RbBr3 [Cmc21]; r2SCAN+rVV10; volume 35.9 Å³/atom
CsAgBr2 [Cmcm]; DFT-r2SCAN; volume 34.4 Å³/atom; vs measured: volume 33.86 Å³/atom (diffraction)
AgAu3O6 [I41/a]; r2SCAN+rVV10; volume 13.0 Å³/atom
Na3GeS3 [#148]; r2SCAN+rVV10; volume 21.8 Å³/atom
Lu2IrSiTe [R3m]; DFT-r2SCAN; volume 22.7 Å³/atom
RbBe2F5 [C2]; DFT-r2SCAN; volume 14.0 Å³/atom; vs measured: RbBe2F5 (P1): volume 14.31 Å³/atom (diffraction)
lanthanum dititanate [#36]; DFT-r2SCAN; volume 12.7 Å³/atom; vs measured: La2Ti2O7 (P21): volume 12.65 Å³/atom (diffraction)
ramsdellite titanium dioxide; DFT-r2SCAN; volume 11.3 Å³/atom; vs measured: volume 11.43 Å³/atom (diffraction)